Compound	Symmetry	System	Theory	Calculated max. energy gap near E_F [eV]	Calculated occupied-unoccupied gap [eV]	experiment
γ-GaSe	R3m	Na substituting for Ga (site 1 of 2), 1 in 14	DD-r2SCANH	1.351	1.351	undoped GaSe (R3m): band gap 2.1 eV (Photoluminescence)
KN2O2SF5	P2_1/m	-	HSE06+D3(BJ)	5.647	5.647	-
LiAlTe2	I-42d	Ga substituting for Al, 1 in 16	hybrid DFT (HSE06)	2.942	2.942	-
cotunnite-type CaF2	-	W atom occupying a Ca lattice site (W_Ca), 1 in 8	DFT (r2SCAN)	4.637	2.423	undoped CaF2 (Fm-3m): band gap 11.6 eV